crystal; space group; case; functional; calculated minimum direct energy gap [eV]; experiment
tin tungsten oxide (SnWO5); I4mm; under an applied pressure of 9 GPa; HSE06@PBE; 4.136; -
ScTaO4; P21; +1.5% biaxial strain in the (100) plane; DFT (PBEsol); 3.166; -
zinc-blende PbSe; -; -; DFT (PBEsol); 1.054; PbSe (rocksalt, Fm-3m): smallest direct gap 0.29 eV (300 K)
w-BN; P6_3mc; uniaxially strained by +2% along [11-20]; GW (G₀W₀@PBE); 9.977; BN (hexagonal (layered), P63/mmc): smallest direct gap 6.42 eV (film, 300 K, photocurrent excitation spectroscopy)
SnSi7; Amm2; -; GW (G₀W₀@PBEsol); 0.752; -
α-GaPO4; P3_121; -; HSE06@PBE; 6.691; band gap 7.1 eV
ordered In0.5GaAl0.5O3; R3; +1% biaxial strain in (0001), no Poisson relaxation; DFT (PBE); 2.380; -
lanthanum scandium aluminum oxide (LaScAl2O6); I-42m; under an applied pressure of 1.5 GPa; HSE06+D3(BJ)-ATM; 4.661; -